Computed values

## Al4AsS3 (space group I4/mmm)
optPBE-vdW results
mean atomic volume: 18.0 Å³ per atom

## MgZnO2 (space group P-4m2)
rigid-ion Morse (force field) results
mean atomic volume: 11.9 Å³ per atom

## Hg4CdSe2Te3 (space group I-4m2, tetragonal)
PET-MAD-S 1.6 (machine-learned potential) results
mean atomic volume: 33.1 Å³ per atom

## thortveitite (Sc2Si2O7) (space group C2/m)
PBEsol results
mean atomic volume: 11.5 Å³ per atom
measured: volume = 11.47 Å³/atom (diffraction)

## CoLi2Sr2O2S2 (space group I4/mmm, tetragonal), -0.75% strain applied along the [001] axis
PBEsol results
mean atomic volume: 15.3 Å³ per atom

## D019 Co3W, -2% (0001) biaxial strain
HSE06 results
remark: doubtful
mean atomic volume: 11.2 Å³ per atom
measured: unstrained Co3W (P63/mmc): volume = 11.69 Å³/atom (diffraction)

## CuLaBaO4 (space group I4mm, tetragonal), +1% (001) biaxial strain
PBEsol results
mean atomic volume: 13.8 Å³ per atom

## In2ZnTe2Se2 (space group C2, monoclinic)
HSE06 results
mean atomic volume: 31.2 Å³ per atom